DFT-LDA predicts that SnTiBa$_2$O$_6$ [P4/mmm] (remark: doubtful) has a hole effective mass (harmonic mean over directions) of 1.124 m_e.

GGA-PBE gives AlGa$_3$PSb$_3$ [Cm] (shear strain of +1.2% between the [100] and [010] directions) a strain-induced change in total energy of 0.322 meV atom⁻¹ and a shear stress of 0.310 GPa.

r²SCAN predicts that ordered Mg$_{0.25}$Hg$_{0.75}$Te [Pm] has a volume of 35.1 Å^3/atom.

GGA-PBEsol gives CuAu-ordered Ga$_{0.5}$Al$_{0.5}$N (under biaxial strain of +3% in the (110) plane, other dimensions fixed) a frequency of the lowest Γ-point optical mode (negative values denote imaginary frequencies) of 245.0 cm-1, an ε$_∞$ (isotropic average) of 5.419 and a polarization-averaged long-wavelength refractive index of 2.328. In the lab, Ga0.5Al0.5N (alloy, P63mc) shows an electronic permittivity of 4.4 (film, in the basal plane, infrared ellipsometry).

GGA-PBE gives ordered Ta$_{0.5}$Nb$_{0.5}$Ru [I4/mmm] (remark: without LO-TO splitting) a highest-frequency Γ mode without LO–TO splitting of 191 cm-1.

GGA-PBEsol predicts that SnAu$_5$ [R32] has a volume of 17.9 Å^3/atom. Experiment gives SnAu5 (R32) a volume of 17.88 Å³/atom (diffraction).

GW (G0W0 from PBEsol) gives ordered Ge$_{0.25}$Si$_{0.75}$ [P-4m2] a calculated band gap of 0.79 eV.

GGA-PBEsol gives Ti$_2$W$_2$Si$_3$Ge [Pmm2] a volume of 14.6 Å^3/atom.

GFN1-xTB (tight binding) gives ordered Ge$_{0.125}$Si$_{0.875}$C [P3m1] a volume of 11.4 Å^3/atom.

HSE gives a sheet of Sc$_2$Se$_2$Te (remark: doubtful) an ionization potential of 5.78 eV.

PET-OMat-S (machine-learned potential) predicts that NiFe$_3$B$_2$ [Fmm2] has a volume of 9.0 Å^3/atom.

SevenNet-0 (machine-learned potential) gives CsCl-type LiAg [Pm-3m] a bulk modulus of 40 GPa.

rev-vdW-DF2 predicts that WMo3S4Se4 [Pm] (+2% biaxial strain in the (001) plane, other dimensions held) has a mean nearest-neighbour distance of 2.469 Å, a shortest S–neighbor distance in the first coordination shell of 2.425 Å and a longest S bond length in the first coordination shell of 2.441 Å.

GGA-PBE predicts that GeWO5 [Pmm2] (remark: doubtful: it includes the strain energy of another functional's geometry) has a heat of formation of -1.71 eV/atom.

DFT-LDA predicts that Zn$_3$SnO$_4$ [C2/m] has a hole effective mass (harmonic mean over directions) of 1.104 m_e.

r²SCAN gives NaPb3 [P4/mmm] a lattice parameter a of 4.832 Å, a c-axis lattice parameter of 5.005 Å, a mass density of 9.158 g/cc, a mean nearest-neighbour distance of 3.417 Å, a shortest Na–neighbor distance in the first coordination shell of 3.417 Å and a longest Na bond length in the first coordination shell of 3.479 Å.

r2SCAN+D3(BJ) predicts that RuO4 [C2/c] (remark: doubtful) has a hole effective mass (harmonic mean over directions) of 4.445 m_e.

CHGNet 0.3.0 (machine-learned potential) predicts that VNbTiN$_3$ [P3m1] (biaxial ε$_∥$ = -0.8%, (11-20) plane) has a strain-induced change in total energy of 1.476 meV atom⁻¹ and a mean biaxial stress (tension positive) of -2.917 GPa.

GGA-PBE gives PbGe$_5$ [P3m1] a volume of 26.9 Å^3/atom.

GGA-PBE predicts that mercury sulfide [P3$_1$21] (remark: doubtful) has a density of states N(E) averaged over approximately E$_F$ ± 0.4 eV of 0.274 states/eV per atom.

PET-OMat-S (machine-learned potential) gives manganese ditelluride [Pa-3] (in the RuTe$_2$ lattice) a speed of sound (longitudinal, polycrystalline) of 3.998 km/s, a shear sound speed (polycrystalline) of 2.760 km/s and a Debye temperature from elastic constants of 317.1 K.

PET-OMat-S (machine-learned potential) predicts that Pd$_3$Ta [Pm-3m] has a volume of 15.7 Å^3/atom. Experimentally, Pd3Ta (I4/mmm) has a volume of 15.01 Å³/atom (diffraction).

GGA-PBEsol predicts that cadmium fluoride [P3$_1$21] has a conduction-band effective mass of 0.34 m_e. Measurements on CdF2 (Fm-3m) find an electron mass of 0.4 m_e.

DFT-LDA predicts that hydrogen [Cmmm] has a calculated lowest direct band-gap energy E$_{dir}$ of 6.901 eV. Measurements on H2 (solid, P63/mmc) find an optical gap of 11.1 eV (solid hydrogen, absorption edge, approximate).